DFT results

tetragonal CsAuCl3 perovskite; optB86b-vdW; lattice constant a: 7.372 Å; lattice constant c: 10.843 Å [observed: a = 7.51, c = 10.89 Å (K7_6)]
bismuth tetrathiophosphate (BiPS4) (space group Ibca); BLYP; computed band gap: 1.64 eV
brown phase BaNd2CuO5; revPBE+D3 (remark: of the electrons alone, at long wavelengths); refractive index: 2.35; birefringence: 0.107
K2Hg3Sn2S8 (space group Aea2), based on the r²SCAN-rVV10 crystal structure; evGW0; computed band gap: 2.67 eV [observed: band gap 2.39 eV (α, orthorhombic)]
cubic perovskite potassium trifluoronickelate; PBE+U (remark: in its own antiferromagnetic order); net moment: 0.00 μB per atom
orthorhombic OsB2 (space group Pmmn); DFT (LDA); isotropic shear modulus: 180 GPa; isotropic Young's modulus: 459 GPa; isotropic Poisson's ratio: 0.276; elastic constant C11: 588 GPa; elastic constant C12: 195 GPa; elastic constant C13: 139 GPa [observed: Young's modulus 410 GPa]
NH4Cl (space group P-43m); optB88-vdW; volume: 9.3 Å³ per atom
vacancy-ordered double perovskite rubidium hexabromotellurate(IV) (space group Fm-3m); B3LYP; energy of formation: -1.12 eV per atom
wurtzite zinc monoxide; B3LYP; electronic permittivity: 3.78 [observed: electronic permittivity 3.7 (optical frequencies)]
monoclinic potassium lutetium double tungstate; optB86b-vdW (remark: without LO-TO splitting); top optical phonon: 915 cm⁻¹
CdCl2 (space group R-3m); optB88-vdW; energy of formation: -1.31 eV per atom [observed: formation enthalpy -92.149 kcal/mol (298 K)]
W5B21 (space group P6_3/m); RPBE; lattice constant a: 9.043 Å; lattice constant c: 6.392 Å
Heusler Pd2TiSn; rVV10; energy of formation: -0.54 eV per atom
barium zinc fluoride (BaZnF4) (space group Cmc2_1); revPBE+D3; elastic constant C33: 73.0 GPa; elastic constant C44: 14.3 GPa; elastic constant C66: 25.3 GPa
rhombohedral CsGeCl3 (space group R3m); HSE06+D3; lattice constant a: 7.573 Å; lattice constant c: 9.308 Å
rubidium chlorate (RbClO3) (space group R3m); r²SCAN+D4; energy of formation: -0.85 eV per atom [observed: formation enthalpy -392.4 kJ/mol (298 K)]
europium hexaboride (EuB6) (space group Pm-3m); r²SCAN+rVV10; net moment: 0.98 μB per atom [observed: saturation moment per atom 1 μB (cubic hexaboride)]
gamma-CuI (space group F-43m); DFT-PBE (remark: without LO-TO splitting); top optical phonon: 122 cm⁻¹ [observed: highest zone-centre phonon 126 cm⁻¹ (300 K, inelastic neutron scattering)]
LiAlSi2O6 (space group C2/c); hybrid DFT (HSE06); isotropic shear modulus: 82.7 GPa; isotropic Young's modulus: 208 GPa; isotropic Poisson's ratio: 0.259; elastic constant C11: 224 GPa; elastic constant C12: 94.7 GPa; elastic constant C13: 106 GPa [observed: shear modulus 72 GPa (spodumene, single crystal, 298 K, isotropic average), Poisson's ratio 0.26 (spodumene, isotropic Voigt-Reuss-Hill average from single-crystal elastic constants); LiAlSi2O6 (keatite type, P41212): Young's modulus 118 GPa (ceramic)]
IrGe (space group Pnma); HSE06+D3; energy of formation: -0.48 eV per atom [observed: formation enthalpy -66.21 kJ/mol, or -0.3431 eV/atom (direct synthesis calorimetry)]
Ruddlesden-Popper distrontium titanate; PBE0 (remark: the highest polar mode's); TO phonon at Γ: 545 cm⁻¹
InPS4 (space group I-4); B3LYP; computed least direct gap: 3.85 eV [observed: band gap 3.44 eV]
Co2TiSi (space group Fm-3m); HSE06+D3; spin moment of Co: 1.35 μB; spin moment of Ti: 0.31 μB
Ta2AlC MAX phase; OFR2; bulk modulus: 206 GPa [observed: bulk modulus 251 GPa (MAX phase)]
CaZn2P2 (space group P-3m1); optB86b-vdW; energy of formation: -0.75 eV per atom
alpha-molybdic anhydride (space group Pnma); BEEF-vdW; energy of formation: -1.91 eV per atom [observed: formation enthalpy -180.3 kcal/mol, or -1.955 eV/atom (orthorhombic MoO3 type, 298 K)]
Ca4PrO(BO3)3 (space group Cm); revPBE; electronic permittivity: 3.17
Li2B4O7 (space group I41cd); rev-vdW-DF2; bulk modulus: 40 GPa
K2CuGa3Se6 (space group C2/c); revPBE+D3; lattice constant a: 10.935 Å; lattice constant b: 10.954 Å; lattice constant c: 20.780 Å; cell angle β: 97.63 degrees
GdRh2 (space group Fd-3m); DFT-PBEsol; energy of formation: -0.71 eV per atom [observed: formation enthalpy -196.2 kJ/mol (powder, direct synthesis calorimetry)]
spinel zinc gallium oxide (space group Fd-3m); revPBE+D3; highest phonon at Γ with LO-TO splitting: 681 cm⁻¹
monazite cerous phosphate; revPBE; lattice constant a: 6.542 Å; lattice constant b: 7.171 Å; lattice constant c: 8.331 Å; cell angle β: 125.35 degrees [observed: b = 7.025 Å (powder X-ray diffraction, on the paper's own axes)]